Simulation summary

Q: What does PET-OMat-S (machine-learned potential) give for rhombohedral CrVTi3N5 (R3m)?
A: The Voigt–Reuss–Hill shear modulus is 142.0 GPa, the aggregate Young's modulus Y (VRH) is 359.0 GPa, the C11 is 447.0 GPa, the C12 is 159.6 GPa, the C13 is 172.9 GPa and the C33 is 377.7 GPa.

Q: What does SevenNet-l3i5 (machine-learned potential) give for rhombohedral RhFeLa2O6 (R-3)?
A: The Voigt–Reuss–Hill shear modulus is 56.85 GPa, the aggregate Young's modulus Y (VRH) is 151.3 GPa, the C11 is 245.8 GPa, the C12 is 130.7 GPa, the C13 is 102.0 GPa and the C33 is 198.7 GPa.

Task: estimate the GGA-PBEsol result for Sc2Zr2Se3S3 (Pm).
Answer: Voigt–Reuss–Hill shear modulus 36.85 GPa, aggregate Young's modulus Y (VRH) 87.39 GPa, ν_VRH 0.186, aggregate compressional wave velocity VP 4.584 km s⁻¹, aggregate shear-wave velocity VS 2.848 km s⁻¹ and θD from elastic constants 332.9 K

Q: What does GGA-PBEsol give for NaSrSb (P63/mmc)?
A: The Voigt–Reuss–Hill shear modulus is 12.05 GPa, the aggregate Young's modulus Y (VRH) is 31.92 GPa, the C11 is 47.68 GPa, the C12 is 37.06 GPa, the C13 is 9.27 GPa and the C33 is 66.38 GPa.

Task: estimate the SevenNet-l3i5 (machine-learned potential) result for orthorhombic FeZrH (Pmma).
Answer: Voigt–Reuss–Hill shear modulus 52.29 GPa, aggregate Young's modulus Y (VRH) 143.2 GPa, ν_VRH 0.369, aggregate compressional wave velocity VP 5.878 km s⁻¹, aggregate shear-wave velocity VS 2.677 km s⁻¹ and θD from elastic constants 401.1 K

Q: What does PET-OMAD-S (machine-learned potential) give for monoclinic ordered Ga2.5Al0.5NAs2 (Cm)?
A: The Voigt–Reuss–Hill shear modulus is 46.39 GPa, the aggregate Young's modulus Y (VRH) is 117.4 GPa, the ν_VRH is 0.266, the HV (empirical estimate) is 7.004 GPa, the aggregate compressional wave velocity VP is 5.220 km s⁻¹ and the aggregate shear-wave velocity VS is 2.950 km s⁻¹.

Task: estimate the PET-MAD-S 1.6+D3(BJ) (machine-learned potential) result for orthorhombic CuC2N3 (Cmcm).
Answer: Voigt–Reuss–Hill shear modulus 6.29 GPa, aggregate Young's modulus Y (VRH) 16.72 GPa and ν_VRH 0.329

Q: What does PET-OMat-S (machine-learned potential) give for monoclinic Mn4TaTi3 (C2/m)?
A: The Voigt–Reuss–Hill shear modulus is 65.25 GPa, the aggregate Young's modulus Y (VRH) is 174.6 GPa, the maximum zone-centre phonon frequency ω_max of the modelled cell is 285.3 cm^-1, the energy relative to the ordered Pmmm structure is -2.159 meV per atom, the ν_VRH is 0.338 and the aggregate compressional wave velocity VP is 5.651 km s⁻¹.

Q: What does MACE-MPA-0 (machine-learned potential) give for orthorhombic PtGeO (Pca21)?
A: The Voigt–Reuss–Hill shear modulus is 43.36 GPa, the aggregate Young's modulus Y (VRH) is 116.3 GPa, the ν_VRH is 0.342, the aggregate compressional wave velocity VP is 4.090 km s⁻¹, the aggregate shear-wave velocity VS is 2.006 km s⁻¹ and the θD from elastic constants is 274.6 K.

Task: estimate the PET-OMat-S (machine-learned potential) result for tetragonal GaFeSc2C (P4/mmm).
Answer: Voigt–Reuss–Hill shear modulus 75.21 GPa, aggregate Young's modulus Y (VRH) 187.4 GPa, C11 251.8 GPa, C12 21.75 GPa, C13 53.88 GPa and C33 372.9 GPa

In experiments on NbN (Fm-3m), the shear modulus is 165 GPa (Voigt average of elastic constants measured by neutron scattering), the Young's modulus is 400 GPa (sound velocity), the C11 is 608 GPa (295 K, neutron scattering), the C12 is 134 GPa (295 K, neutron scattering), the C44 is 117 GPa (295 K, neutron scattering) and the Poisson's ratio is 0.26 (sound velocity).
Task: estimate the MACE-MPA-0 (machine-learned potential) result for NbN (Fm-3m).
Answer: Voigt–Reuss–Hill shear modulus 63.73 GPa, aggregate Young's modulus Y (VRH) 179.8 GPa, C11 635.3 GPa, C12 184.8 GPa, C44 17.09 GPa and ν_VRH 0.410

Q: What does SevenNet-0 (machine-learned potential) give for tetragonal Ga3Co2Mn (P4/mmm) (remark: doubtful: it relaxed to a cell whose proportions differ from the given one's by over 8%)?
A: The Voigt–Reuss–Hill shear modulus is 49.03 GPa, the aggregate Young's modulus Y (VRH) is 129.7 GPa, the C11 is 167.9 GPa, the C12 is 111.9 GPa, the C13 is 110.2 GPa and the C33 is 123.3 GPa.

Q: What does GAM give for tetragonal ordered Mg0.5Hg0.5GeAs2 (I-4)?
A: The Voigt–Reuss–Hill shear modulus is 26.23 GPa, the aggregate Young's modulus Y (VRH) is 65.60 GPa, the C11 is 70.34 GPa, the C12 is 30.89 GPa, the C13 is 32.17 GPa and the C33 is 63.59 GPa.

Q: What does PET-OMat-S (machine-learned potential) give for monoclinic Li3Mn2Au4 (C2/m)?
A: The Voigt–Reuss–Hill shear modulus is 24.80 GPa, the aggregate Young's modulus Y (VRH) is 66.56 GPa, the ν_VRH is 0.342, the aggregate compressional wave velocity VP is 3.130 km s⁻¹, the aggregate shear-wave velocity VS is 1.535 km s⁻¹ and the θD from elastic constants is 203.3 K.

Task: estimate the PET-MAD-S 1.6 (machine-learned potential) result for orthorhombic WNb11 (Immm).
Answer: Voigt–Reuss–Hill shear modulus 16.48 GPa, aggregate Young's modulus Y (VRH) 47.16 GPa, ν_VRH 0.430, aggregate compressional wave velocity VP 3.818 km s⁻¹, aggregate shear-wave velocity VS 1.334 km s⁻¹ and θD from elastic constants 172.2 K

Q: What does MACE-MPA-0 (machine-learned potential) give for trigonal OsBaGeO6 (P-31m)?
A: The Voigt–Reuss–Hill shear modulus is 23.33 GPa, the aggregate Young's modulus Y (VRH) is 61.17 GPa, the maximum zone-centre phonon frequency ω_max of the modelled cell is 621.2 cm^-1, the energy relative to the ordered P312 structure is 114.0 meV per atom, the ν_VRH is 0.311 and the aggregate compressional wave velocity VP is 3.783 km s⁻¹.